Calculated properties

* Co3Ga, (100) film, about 7 Å thick, with Al for the outermost Ga: HSE06 hybrid DFT computed band gap 0.0 eV
* orthorhombic AgAu4Pt (space group Cmc2_1), (010) surface, d_slab = 22.1 Å: HSE06 hybrid DFT computed band gap 0.0 eV
* monoclinic strontium pyroniobate (space group C2/m): r2SCAN+D3(BJ) computed band gap 4.6 eV [measured: Sr2Nb2O7 (layered perovskite, Cmc21): band gap = 3.9 eV]
* CdI2 (space group P-3m1), sheet, 1 layer: DFT-LDA computed band gap 2.4 eV [measured: bulk CdI2 (phase not stated): band gap = 3.1 eV (bulk)]
* rhombohedral AuInPd (space group R-3m): DFT-LDA computed band gap 0.0 eV
* GaAl2PAs2 (space group Immm), (100) surface, 3.6 Å film: HSE06 hybrid DFT computed band gap 0.8 eV
* monoclinic AuPd5 (space group C2/m), (010) surface, d_slab = 16.6 Å: optB88-vdW computed band gap 0.0 eV
* tetragonal As2PdY (space group P4/nmm), (101) surface, d_slab = 11.1 Å: HSE12s computed band gap 0.0 eV
* tetragonal NbNiSi (space group P4/nmm), (100) surface, d_slab = 7.1 Å: r2SCAN+rVV10 computed band gap 0.0 eV
* hexagonal SSc2 (space group P6_3/mmc), (10-10) surface, d_slab = 11.9 Å: r2SCAN meta-GGA computed band gap 0.0 eV
* trigonal F18Li6SiSn2 (space group P3): r2SCAN meta-GGA computed band gap 6.6 eV
* rhombohedral AgInSn (space group R3m), (11-20) surface, d_slab = 5.0 Å: HSE06 hybrid DFT computed band gap 0.0 eV
* rhombohedral MnPdS2 (space group R-3m), (11-20) surface, d_slab = 4.7 Å: vdW-DF2 computed band gap 0.0 eV
* tetragonal TeZr3 (space group P4/mmm): HSE06 hybrid DFT computed band gap 0.0 eV
* tetragonal O6TiZr2 (space group P4_2/mnm), (100) surface, d_slab = 7.1 Å: HISS+SOC computed band gap 5.3 eV
* orthorhombic Cu7Pt5 (space group Cmmm): HSE06 hybrid DFT computed band gap 0.0 eV
* cubic F6K2NaRh (space group Fm-3m), (110) surface, d_slab = 11.8 Å: HSE06 hybrid DFT computed band gap 4.1 eV
* monoclinic O7Sc2Zr2 (space group C2/m): HSE12 computed band gap 6.5 eV
* cubic F6GaNb (space group Fm-3m), (001) surface, d_slab = 13.4 Å: HSE06 hybrid DFT computed band gap 3.8 eV
* IrSr2, slab model of the (110) surface, slab thickness of about 8 Å: HISS computed band gap 0.0 eV
* orthorhombic CuScSeSrTe2 (space group Cmcm), (110) surface, d_slab = 4.0 Å: DFT (PBEsol) computed band gap 0.8 eV
* rhombohedral Cu2NiSr (space group R-3m), (10-10) surface, d_slab = 5.9 Å: WC computed band gap 0.0 eV
* monoclinic Co3Fe2Ni4 (space group C2/m), (100) surface, d_slab = 10.0 Å: HSE06 hybrid DFT computed band gap 0.0 eV
* monoclinic CFLaN2 (space group P2_1/m), (110) surface, d_slab = 9.4 Å: rev-vdW-DF2 computed band gap 3.1 eV
* monoclinic AgBaInP2 (space group C2/m), (100) surface, d_slab = 12.9 Å: HSE06 hybrid DFT computed band gap 0.8 eV
* Ag2InSe2S (space group Cc), (010) surface, 12.5 Å film: HSE06 hybrid DFT computed band gap 0.0 eV
* tetragonal TiW4 (space group I4/m), (110) surface, d_slab = 5.0 Å: HSE06 hybrid DFT computed band gap 0.0 eV
* Ni5AlAs (space group P4/mmm): PBEsol+DMFT computed band gap 0.0 eV
* monoclinic niobium phosphide (space group P2_1/m): PBEsol+DMFT computed band gap 0.0 eV [measured: NbP (non-centrosymmetric tetragonal, I41md): band gap = 0 eV (metallic, no gap)]
* rhombohedral cesium strontium bromide (space group R3c), (11-20) surface, d_slab = 16.7 Å: HSE06 hybrid DFT computed band gap 5.3 eV
* orthorhombic AlFe2Zr (space group Immm): HSE06 hybrid DFT computed band gap 0.0 eV
* cubic CuMg2Ni (space group Fm-3m), (110) surface, d_slab = 4.3 Å: optPBE-vdW computed band gap 0.0 eV